{"compound": "RbBe2(BO3)F2", "space_group": "R-3c", "lab value": "RbBe2(BO3)F2 (R32): optical gap 7.75 eV (UV absorption edge)", "method": "DD-r2SCANH with spin-orbit coupling", "theoretical VBM–CBM gap [eV]": 10.9}
{"compound": "Cl6InRbSn", "space_group": "Pna2_1, No. 33", "method": "HSEsol", "volume [Å^3/atom]": 33}